{"compound": "2H-WSSe", "space_group": "P63mc", "method": "DFT-LDA", "volume [A^3/atom]": 18.3}
{"compound": "zinc-blende gallium monophosphide", "space_group": "F-43m", "method": "DFT (PBEsol)", "volume [A^3/atom]": 20.1, "experiment": "volume 20.24 Å³/atom (diffraction)"}
{"compound": "silicon(IV) sulfide", "space_group": "Pa-3", "method": "PET-OMat-S+D3(BJ) (machine-learned potential)", "volume [A^3/atom]": 15.3, "experiment": "SiS2 (I-42d): volume 21.34 Å³/atom (diffraction)"}
{"compound": "elemental silicon", "space_group": "C2/m", "method": "DFT (PBEsol)", "volume [A^3/atom]": 20.8, "experiment": "Si (Fd-3m): volume 20.02 Å³/atom (diffraction)"}
{"compound": "YCI", "space_group": "C2/m", "method": "PBE+D3(BJ)", "volume [A^3/atom]": 24.0, "experiment": "volume 24.03 Å³/atom (diffraction)"}
{"compound": "MnP-type palladium monosilicide", "space_group": "Pnma", "method": "DFT (PBEsol)", "volume [A^3/atom]": 14.6, "experiment": "volume 14.51 Å³/atom (diffraction)"}
{"compound": "CuCrSe2", "space_group": "R3m", "method": "PET-OMat-S (machine-learned potential)", "volume [A^3/atom]": 19.3, "experiment": "volume 18.89 Å³/atom (diffraction)"}
{"compound": "Sn₆SiGeO₁₆", "space_group": "Pmmm", "method": "MACE-MPA-0 (machine-learned potential)", "volume [A^3/atom]": 11.6}
{"compound": "YScSi₃N₄O₃", "space_group": "Cmm2", "method": "MACE-MPA-0 (machine-learned potential)", "volume [A^3/atom]": 11.6}
{"compound": "Al2NAs", "space_group": "P3m1", "method": "DFT (PBE)", "volume [A^3/atom]": 16.3}
{"compound": "Fe3Ni2", "space_group": "C2/m", "method": "MACE-MPA-0 (machine-learned potential)", "volume [A^3/atom]": 11.6}
{"compound": "In2AsSb", "space_group": "P-4m2", "method": "PET-MAD-S 1.6 (machine-learned potential)", "volume [A^3/atom]": 31.6}
{"compound": "AlIn", "space_group": "P4/mmm", "method": "PET-MAD-S 1.6 (machine-learned potential)", "volume [A^3/atom]": 20.8}
{"compound": "Sn₃Si₂Ge₃", "space_group": "Cm", "method": "DFT (PBE)", "volume [A^3/atom]": 27.4}
{"compound": "Se", "space_group": "Pm-3m", "method": "PET-OMat-S (machine-learned potential)", "volume [A^3/atom]": 22.8, "experiment": "Se (P21/c): volume 28.47 Å³/atom (173 K, diffraction)"}
{"compound": "Cd2ZnSeTe2", "space_group": "P3m1", "method": "Stillinger-Weber (force field)", "volume [A^3/atom]": 29.9}
{"compound": "Hf₂ZrTiO₈", "space_group": "Pmmm", "method": "DFT (PBEsol)", "volume [A^3/atom]": 11.9}
{"compound": "PdNiGe", "space_group": "Pmn2₁", "method": "DFT (PBEsol)", "volume [A^3/atom]": 13.2}
{"compound": "WNb₂MoO₁₀", "space_group": "P-4m2", "method": "LAK", "volume [A^3/atom]": 14.5}
{"compound": "Cs₂PtCl₃F₃", "space_group": "Fmm2", "method": "r2SCAN+SOC", "volume [A^3/atom]": 26.3}
{"compound": "Si₂GeN₄", "space_group": "I-42d", "method": "DFT (PBE)", "volume [A^3/atom]": 10.3}
{"compound": "Mg2CuAuSn2", "space_group": "P-4m2", "method": "DFT (PBE)", "volume [A^3/atom]": 21.7}
{"compound": "rubidium silicofluoride", "space_group": "Fm-3m", "method": "DFT (PBE)", "volume [A^3/atom]": 17.9}
{"compound": "HfSi₂N₄", "space_group": "Pm", "method": "DFT-LDA", "volume [A^3/atom]": 12.0}
{"compound": "Sn6Ge8Si5C", "space_group": "Pm", "method": "DFT-LDA", "volume [A^3/atom]": 23.1}
{"compound": "SnGe₂N₄", "space_group": "I-42d", "method": "DFT (PBE)", "volume [A^3/atom]": 13.0}
{"compound": "LaBiAl₂O₆", "space_group": "P4/mmm", "method": "DFT (PBEsol)", "volume [A^3/atom]": 10.7}
{"compound": "Mg3ZnCd4S8", "space_group": "Pm", "method": "PET-OMAD-S+D3(BJ) (machine-learned potential)", "volume [A^3/atom]": 22.5}
{"compound": "Lu₂Al₂GeSi", "space_group": "Imm2", "method": "DFT (PBEsol)", "volume [A^3/atom]": 19.2}
{"compound": "WC-type niobium(III) nitride", "space_group": "P-6m2", "method": "DFT (PBEsol)", "volume [A^3/atom]": 10.6, "experiment": "volume 10.44 Å³/atom (diffraction)"}
{"compound": "Ga₄AlP₅", "space_group": "I-4m2", "method": "DFT (PBE)", "volume [A^3/atom]": 20.8}
{"compound": "NbTe4", "space_group": "P4/mcc", "method": "PET-OMat-S (machine-learned potential)", "volume [A^3/atom]": 30.0, "experiment": "volume 28.88 Å³/atom (diffraction)"}